crystal; space group; system; method; result; experiment
PbCdSeTe; R3m; -; DFT-PBEsol; "calculated density 7.969 g cm⁻³; mean nearest-neighbour distance 2.940 angstrom; a 4.271 angstrom; cell parameter along the c axis 20.82 angstrom; average Pb-site bond length (6 nearest neighbors) 3.116 angstrom"; -
quartz (silica); P3221; -; DFT-PBE; "calculated density 2.488 g cm⁻³; mean nearest-neighbour distance 1.626 angstrom; a 5.021 angstrom; cell parameter along the c axis 5.510 angstrom; min. NN distance for Si 1.626 angstrom"; density 2.65 g/cm³ (α-quartz (low quartz)), a = 4.9, c = 5.39 Å (quartz)
VS2; P-3m1; -; PBE+D3(BJ); "calculated density 3.985 g cm⁻³; mean nearest-neighbour distance 2.332 angstrom; a 3.140 angstrom; cell parameter along the c axis 5.614 angstrom; average V-site bond length (6 nearest neighbors) 2.332 angstrom"; a = 3.231, c = 5.709 Å (powder, 5 K, synchrotron X-ray diffraction)
RbTiSSe; Pmm2; -; DFT (LDA); "calculated density 3.414 g cm⁻³; mean nearest-neighbour distance 2.538 angstrom; a 3.912 angstrom; unit-cell parameter b 4.077 angstrom; cell parameter along the c axis 7.450 angstrom; average Rb-site bond length (4 nearest neighbors) 3.162 angstrom"; -
BaSrHfZrO6; F-43m; (001) plane strained biaxially by +1%; DFT (r2SCAN); "calculated density 6.722 g cm⁻³; mean nearest-neighbour distance 2.250 angstrom; shortest center-to-vertex distance in the Sr coordination polyhedron 2.948 angstrom; distance from strontium to the furthest atom in its first coordination sphere 2.969 angstrom; εzz (z normal to the (001) plane) -0.473 %"; -
BaFe2HfO6; R3; -; DFT-PBEsol; "calculated density 7.250 g cm⁻³; mean nearest-neighbour distance 2.018 angstrom; a 5.404 angstrom; cell parameter along the c axis 14.22 angstrom; average Hf-site bond length (6 nearest neighbors) 2.095 angstrom"; -
WGe; Pmma; -; DFT-PBEsol; "calculated density 14.26 g cm⁻³; mean nearest-neighbour distance 2.677 angstrom; a 4.398 angstrom; unit-cell parameter b 3.105 angstrom; cell parameter along the c axis 4.373 angstrom; average Ge-site bond length (12 nearest neighbors) 2.821 angstrom"; -
HfZr2N3; P2/m; -; DFT-PBE; "calculated density 9.303 g cm⁻³; mean nearest-neighbour distance 2.273 angstrom; a 5.606 angstrom; unit-cell parameter b 3.234 angstrom; cell parameter along the c axis 7.933 angstrom; lattice angle β of the conventional cell 90.01 degrees"; -
YScGaN3; P3m1; -; DFT-PBE; "calculated density 5.670 g cm⁻³; mean nearest-neighbour distance 2.265 angstrom; a 3.268 angstrom; cell parameter along the c axis 7.778 angstrom; average Ga-site bond length (6 nearest neighbors) 2.228 angstrom"; -
CdHg4S5; R3m; -; DFT-PBEsol; "calculated density 7.033 g cm⁻³; mean nearest-neighbour distance 2.543 angstrom; a 4.159 angstrom; cell parameter along the c axis 50.83 angstrom; average Hg-site bond length (4 nearest neighbors) 2.548 angstrom"; -
lutetium niobate; P-4m2; -; DFT (r2SCAN); "calculated density 8.189 g cm⁻³; mean nearest-neighbour distance 2.071 angstrom; a 3.551 angstrom; cell parameter along the c axis 5.337 angstrom; average Lu-site bond length (4 nearest neighbors) 2.138 angstrom"; -
SnBi2Te4; I-4m2; -; DFT (r2SCAN); "calculated density 7.011 g cm⁻³; mean nearest-neighbour distance 3.136 angstrom; a 6.295 angstrom; cell parameter along the c axis 12.52 angstrom; average Bi-site bond length (6 nearest neighbors) 3.144 angstrom"; SnBi2Te4 (trigonal, R-3m): density 7.49 g/cm³ (calculated from lattice parameters)
Hf4Ni7Ge6; Im-3m; (001) plane strained biaxially by +1.5%; DFT (r2SCAN); "calculated density 10.61 g cm⁻³; mean nearest-neighbour distance 2.518 angstrom; shortest center-to-vertex distance in the Ni coordination polyhedron 2.424 angstrom; distance from nickel to the furthest atom in its first coordination sphere 2.511 angstrom; εzz (z normal to the (001) plane) -1.551 %"; -
AlCu; Pm-3m; -; DFT-PBEsol; "calculated density 5.808 g cm⁻³; mean nearest-neighbour distance 2.562 angstrom; a 2.958 angstrom; average Al-site bond length (8 nearest neighbors) 2.562 angstrom"; AlCu (η, C2/m): density 5.31 g/cm³
BiNb2PS4; P-3m1; -; DFT-PBE; "calculated density 5.647 g cm⁻³; mean nearest-neighbour distance 2.509 angstrom; a 3.346 angstrom; cell parameter along the c axis 16.80 angstrom; average P-site bond length (2 nearest neighbors) 2.435 angstrom"; -
antifluorite rubidium telluride; Fm-3m; -; DFT-PBE; "calculated density 3.112 g cm⁻³; mean nearest-neighbour distance 3.726 angstrom; a 8.605 angstrom; average Rb-site bond length (4 nearest neighbors) 3.726 angstrom"; "a = 8.49 Å (powder); Rb2Te (phase not stated): density 3.62 g/cm³ (pycnometric)"